compound	symmetry	functional	remark	result	experiment
Si<sub>2</sub>BAs	No. 21	DFT-r2SCAN	-	magnetic moment per atom 0.00 μ_B/atom	-
TaInO	No. 51	DFT-r2SCAN	-	formation energy per atom -1.41 eV per atom	-
CrAl<sub>4</sub>Cu<sub>8</sub>GeO<sub>14</sub>	No. 8	r2SCAN+U	-	compression modulus 171 GPa	-
RuCrSi<sub>2</sub>	No. 4	DFT-r2SCAN	-	ρ 6.84 g/cm³; energy relative to the most stable decomposition products 22 meV atom⁻¹; atomisation energy per atom 5.22 eV per atom; DOS at E<sub>F</sub> 0.11 per eV per atom	-
full-Heusler MnRh<sub>2</sub>Ge(211) surface	-	DFT-r2SCAN	-	E<sub>surf</sub> 1.77 J/m2	-
Mn<sub>2</sub>Li<sub>6</sub>ON<sub>2</sub>S(11-20) surface	No. 160	DFT-r2SCAN	-	E<sub>surf</sub> 0.64 J/m2	-
chalcopyrite AlCuSe<sub>2</sub>	No. 122	DFT-HSE06	-	computed E<sub>g</sub> (direct) 2.33 eV	band gap 2.67 eV (direct)
Ga<sub>2</sub>NbTiHf<sub>2</sub>	No. 164	DFT-r2SCAN	-	elastic shear modulus 69 GPa; Young modulus 176 GPa	-
Al<sub>2</sub>Mg<sub>2</sub>Se<sub>5</sub>	No. 164	DFT-HSE06	-	computed E<sub>g</sub> (direct) 2.14 eV; computed electronic band gap E<sub>g</sub> with SOC included 2.00 eV	-
CuO	P3121	r2SCAN+U	-	largest atom-resolved magnetic moment 0.64 μB; μ<sub>0M</sub> 0.00 T; energy by which FM order is favored over the best competing order -46 meV per magnetic atom	CuO (monoclinic, C2/c): ordered moment 0.6 μB (for Cu)
ScAsS(103) surface	No. 62	DFT-r2SCAN	-	E<sub>surf</sub> 0.72 J/m2	-
Co3IrO6	Ia-3	DFT-r2SCAN	the magnetic order is undecided	magnetic moment per atom 0.00 μ_B/atom	-
Ca4As6O19	I23	HSEsol	-	formation energy per atom -1.97 eV per atom	-
Mn<sub>2</sub>Sr<sub>2</sub>O<sub>5</sub>	No. 55	r2SCAN+U	-	largest atom-resolved magnetic moment 3.19 μB; μ<sub>0M</sub> 0.00 T; energy by which FM order is favored over the best competing order -44 meV per magnetic atom	ordered moment 3.44 μB (for Mn, 20 K, neutron powder diffraction)
BP<sub>3</sub>N<sub>6</sub>	No. 5	DFT-r2SCAN	-	volume per atom 9.7 Å^3/atom	-
V<sub>5</sub>SiO<sub>12</sub>	No. 10	r2SCAN+U	-	largest atom-resolved magnetic moment 0.78 μB; μ<sub>0M</sub> 0.00 T; energy by which FM order is favored over the best competing order -6 meV per magnetic atom	-
HfGe<sub>2</sub>N<sub>4</sub>	No. 62	DFT-r2SCAN	-	ρ 7.56 g/cm³; energy relative to the most stable decomposition products 74 meV atom⁻¹; atomisation energy per atom 5.41 eV per atom	-
Mo<sub>6</sub>TbS<sub>8</sub>	No. 148	PBEsol+DMFT at 600 K with a fixed double counting	4f levels left out	magnetic-ion contribution to the states at the poorer edge of the DMFT gap (0 if there is no gap or a wide band sets it) 0.00 %	-
LiNbO3-type NiPbO<sub>3</sub>	-	DFT-HSE06	-	computed E<sub>g</sub> (direct) 1.34 eV; ρ 8.89 g/cm³; energy relative to the most stable decomposition products -4 meV atom⁻¹	-
Ga<sub>2</sub>AgAs	No. 1	r2SCAN+rVV10	-	magnetic moment per atom 0.00 μ_B/atom	-
Bi<sub>4</sub>Zn<sub>2</sub>Mg<sub>3</sub>Ca	No. 12	r2SCAN+rVV10	-	ρ 6.54 g/cm³; atomisation energy per atom 2.44 eV per atom; DOS at E<sub>F</sub> 0.091 per eV per atom	-
Li2TlBi	Fm-3m	r2SCAN+rVV10	-	computed electronic band gap 0.06 eV	-
Al<sub>4</sub>Mo<sub>3</sub>VTi<sub>8</sub>	No. 25	DFT-r2SCAN	-	elastic shear modulus 61.5 GPa; Young modulus 161 GPa	-
RuY<sub>3</sub>Sb<sub>4</sub>	No. 122	the learned potential PET-MAD, at its own relaxed structure and not DFT's	-	equilibrium volume predicted by a machine-learned interatomic potential 27.09 Å^3/atom; MLIP formation energy (MLIP-relaxed structures) -0.826 eV per atom; ML-potential decomposition energy (negative if stable, all structures relaxed with the same potential) 279 meV atom⁻¹	-